{"formula": "AuBSe2", "sg": "I-42d, #122", "xc": "PBEsol", "remark": "doubtful", "hole effective mass (harmonic mean over directions) [m0]": 0.207}
{"formula": "Hg3Zn5S5Se3", "sg": "P3m1, #156", "xc": "PBEsol", "E_form [eV per atom]": -0.5}
{"formula": "wadsleyite (Mg2SiO4)", "sg": "Imma, #74", "case": "+3.6% biaxial strain parallel to (001), zero out-of-plane strain", "xc": "M06-2X", "calculated direct band gap [eV]": 9.336, "experiment": "unstrained Mg2SiO4 (forsterite, Pnma): band gap = 7.8 eV"}
{"formula": "LiFeSn2O6", "sg": "R3, #146", "case": "magnetic moments in a 120° spiral", "xc": "PBEsol+U", "maximum local spin moment [Bohr magnetons]": 4.353, "relative energy ΔE (FM start = 0) [meV per Fe atom]": -1.774}
{"formula": "Co4Cu3Ni", "sg": "Immm, #71", "xc": "EAM (force field)", "lowest Γ-point phonon frequency excluding acoustic modes (imaginary reported as negative) [1/cm]": 140.2}
{"formula": "LaPtSn", "sg": "F-43m, #216", "xc": "r2SCAN+SOC", "electronic DOS in a window of about ±0.2 eV centered on the Fermi energy [states/eV per atom]": 1.730}
{"formula": "YSc7N8", "sg": "R-3m, #166", "xc": "r2SCAN", "E_form [eV per atom]": -2.2}
{"formula": "LaIrBiO6", "sg": "P-31c, #163", "xc": "SevenNet-l3i5 (machine-learned potential)", "C44 [GPa]": 47.35, "Poisson's ratio (Voigt–Reuss–Hill average)": 0.343, "longitudinal acoustic velocity (polycrystalline average) [km s⁻¹]": 4.256, "transverse wave speed cT in a polycrystalline solid [km s⁻¹]": 2.079, "Debye temperature from elastic wave velocities [K]": 280.5}
{"formula": "Rh3IrAl4", "sg": "P4/mmm, #123", "xc": "TM", "electronic DOS in a window of about ±0.2 eV centered on the Fermi energy [states/eV per atom]": 0.277}
{"formula": "LiO", "sg": "Cmce", "xc": "r2SCAN", "effective mass of electrons [m0]": 1.57}
{"formula": "Nb5Se4", "sg": "I4/m, #87", "case": "under +0.75% shear between [001] and [100]", "xc": "GFN1-xTB (tight binding)", "calculated bandgap [eV]": 0.0, "experiment": "unstrained Nb5Se4 (I4/m): band gap = 0 eV (a metal, no gap)"}
{"formula": "AuBe5-type UNi5", "case": "under biaxial strain of +4.5% in the (111) plane", "xc": "r2SCAN+SOC", "E_strain [meV per atom]": 47.43, "average in-plane stress (σxx + σyy)/2 (tensile > 0) [GPa]": 12.57}
{"formula": "KAsSeTe", "sg": "R3m", "xc": "r2SCAN", "atomic volume [Å3/atom]": 29}
{"formula": "TaIr5", "sg": "C2/m, #12", "xc": "PBEsol", "atomic volume [Å3/atom]": 15}
{"formula": "orthorhombic KNbO3", "xc": "WC", "remark": "doubtful: a reported test of magnetic order or of stability may not show what is said of it", "effective mass of electrons [m0]": 0.53}
{"formula": "LiCdI3", "sg": "C2/m, #12", "xc": "optB88-vdW", "hole effective mass (harmonic mean over directions) [m0]": 0.878}